DFT results

beta-MoB [Cmcm], (001) surface, 4.6 Å film by PBEsol => density of states within about 0.2 eV of the Fermi level 0.821 states/eV per atom
alpha-NaS by PBEsol => lattice constant a 7.589 Å, lattice constant c 5.268 Å [experimental value: a = 7.629, c = 5.394 Å (α, Na2O2 type, X-ray diffraction)]
C4 Ge3 Si1 [No. 215] by PBEsol => static dielectric constant 10.9
(100)-oriented Al1 As5 Ga4 surface [No. 44], 4.0 Å thick layer by PBEsol => surface energy 0.59 J/m2
Al1 Ga1 N6 Sc4 [No. 65] by HSE06 => calculated band gap 1.39 eV
ilmenite ZnSnO3 by PBEsol => formation energy -1.70 eV/atom
(110)-oriented rock-salt SrO surface [No. 225], 7.2 Å thick layer by LDA (remark: doubtful: it includes the strain energy of another functional's geometry) => surface energy 1.30 J/m2
Ga2 S1 Te1 [No. 31] by PBE => formation energy -0.39 eV/atom
Nb1 O4 Sc1 [No. 4], O(i)[0], 24-atom simulation cell by PBEsol => calculated widest gap near the Fermi level 2.595 eV, calculated gap between filled and empty levels 2.595 eV [experimental value: undoped Nb1 O4 Sc1 (monoclinic wolframite-type, P2/c): band gap 4.8 eV (powder, UV-vis diffuse reflectance)]
BaPtSb [P-6m2], (11-20) surface, 11.5 Å film by PET-MAD-S 1.6 (machine-learned potential) => surface energy 0.78 J/m2
Pt2 Sn3 [No. 194] by PBEsol => lattice constant a 4.357 Å, lattice constant c 13.00 Å [experimental value: a = 4.34, c = 12.96 Å (D5_b (Pt2 Sn3 type))]
MgCuAl2, (001) film, about 11 Å thick, with Ga for the outermost Al by PBEsol => mean distance to the nearest neighbour 2.531 Å, height between the outermost atoms 9.749 Å, distance from a replaced site to the nearest atom of the rest of the film 2.485 Å
C2 Si3 [No. 8] by GFN1-xTB (tight binding) => volume 13.1 Å³/atom
Ga2AlNAs2 [Imm2] by MACE-MPA-0 (machine-learned potential) (remark: doubtful: it relaxed to a cell whose proportions differ from the given one's by over 8%) => volume 18.5 Å³/atom
As1 Ga3 In3 Sb5 [No. 8] by r2SCAN => density 5.551 g/cm³, mean distance to the nearest neighbour 2.648 Å, lattice constant a 19.35 Å, lattice constant b 4.436 Å, lattice constant c 8.861 Å, β of the conventional cell 103.2 °
Ag6InSn [P4/mmm], neutral In-on-Ag antisite (next to 8 Ag and 4 In), 32-atom cell, from the pure elements by PBE (remark: doubtful) => formation energy 0.25 eV
Br3 Cl1 H4 Sr4 [No. 107] by PBE => static dielectric constant 10.3
(010)-oriented Al1 As2 Ga1 surface [No. 8], 6.0 Å thick layer by r2SCAN => electron affinity 4.46 eV
Ta3AlC2 [P63/mmc], neutral Ta vacancy (3-fold site), 48-atom cell by r2SCAN => density of states within about 0.4 eV of the Fermi level 0.234 states/eV per atom
C3 Hf2 Ta1 [No. 71] by PBEsol => density of states within about 0.4 eV of the Fermi level 0.226 states/eV per atom
NiFe [P-6m2], (11-20) surface, 4.9 Å film by r2SCAN => density of states within about 0.2 eV of the Fermi level 0.639 states/eV per atom, largest spin moment on one atom 3.143 μB
In2 S1 Se1 [No. 186] by r2SCAN+D3(BJ) => electron effective mass 0.14 m_e
Al1 Bi1 Ga1 In1 Sb4 [No. 82] by r2SCAN => volume 34.2 Å³/atom
TiNiGe2 [Pmn21], (100) surface, 7.7 Å film by PW91 (remark: doubtful: it includes the strain energy of another functional's geometry) => surface energy 0.99 J/m2